Task: estimate the DFT (PBEsol) result for Nb₅CrCN₅ (Pm, monoclinic) (remark: not the ground state).
Answer: near-Fermi-level density of states (DOS, window half-width ≈ 0.4 eV) 0.437 states/eV per atom, spin polarization ratio near the Fermi energy 7.46 % and largest local magnetic moment (spin contribution) 2.443 μ_B

Q: What does TASK give for Li₂MgZrSe₄ (P2/m, monoclinic)?
A: The direction-averaged hole mass mh (harmonic mean) is 0.504 m0.

Q: What does vdW-DF3-opt1 give for Ca₃Cu₄Ga₄ (I-43m, cubic) (remark: doubtful: it includes the strain energy of another functional's geometry)?
A: The formation energy per atom is -0.3 eV atom⁻¹.

Q: What does WC give for Ge substituting for In in Ba2In2O5 (C2/c) (1 in 8)?
A: The calculated width of the largest electronic gap close to EF is 0.769 eV and the calculated electronic gap between occupied and empty levels is 0.000 eV.
In experiments on Ba2In2O5 (Ima2), the optical gap is 2.94 eV (at an unstated temperature, by diffuse reflectance spectroscopy, on a polycrystal).

Q: What does DFT (r2SCAN) give for CoMnS₃ (P2₁/m, monoclinic) (remark: doubtful; without LO-TO splitting)?
A: The top zone-centre optical mode is 361 cm^-1.

Task: estimate the PET-OMAD-S (machine-learned potential) result for RhSn₄ (Ccce, orthorhombic).
Answer: atomic volume 23 Å^3/atom

Task: estimate the DFT (PBEsol) result for titanium incorporated on the niobium sublattice (Ti_Nb) (site 1 of 4) in ordered NbAs₀.₅P₀.₅ (P1, triclinic) (substituted fraction x = 1/12).
Answer: calculated electronic gap between occupied and empty levels 0.000 eV

Q: What does DFT (PBEsol) give for niobium incorporated on the scandium sublattice (Nb_Sc) (3-fold site) in Sc₃C₂Sb (P6₃/mmc, hexagonal) (substituted fraction x = 1/18) (remark: doubtful: the cells may differ in a second way, such as a distortion that only some of them made, so their differences needn't come from the stated change)?
A: The near-Fermi-level density of states (DOS, window half-width ≈ 0.4 eV) is 0.357 states/eV per atom.

Task: estimate the DFT (r2SCAN) result for a (110)-oriented surface of Ru₄Ir₄Ni (I4/mmm, tetragonal) (11.3 Å thick).
Answer: electron work function 5.3 eV

Q: What does r2SCAN+rVV10 give for a neutral germanium vacancy (V_Ge) in MnGaGe (I4/mmm, tetragonal) (relative to the pure elements, supercell of 30 atoms) (remark: doubtful: it includes the strain energy of another functional's geometry)?
A: The E_f is 1.6 eV.

Q: What does TASK give for bismuth incorporated on the iron sublattice (Bi_Fe) in Li₂FeBr₄ (Cmmm, orthorhombic) (substituted fraction x = 1/4)?
A: The total spin moment per cell is 11 μ_B and the largest local magnetic moment (spin contribution) is 3.479 μ_B.

Task: estimate the hybrid DFT (HSE06) result for indium incorporated on the tin sublattice (In_Sn) in Pd₅SnP (P4/mmm, tetragonal) (substituted fraction x = 1/4).
Answer: near-Fermi-level density of states (DOS, window half-width ≈ 0.4 eV) 0.280 states/eV per atom